{"compound": "cubic niobium(II) oxide (NbO)", "space_group": "Pm-3m", "system": "+0.5% uniaxial strain parallel to [111]", "method": "PBEsol", "phonon contribution to the basal-plane electrical resistivity at 300 K [μΩ cm]": 14.77, "phonon contribution to the c-axis resistivity at 300 K [μΩ cm]": 14.85, "e-ph coupling constant": 0.468, "electronic MFP λe (T = 300 K) [nm]": 9.087, "experimental value": "unstrained NbO (Pm-3m): resistivity = 21 μΩ cm (295 K)"}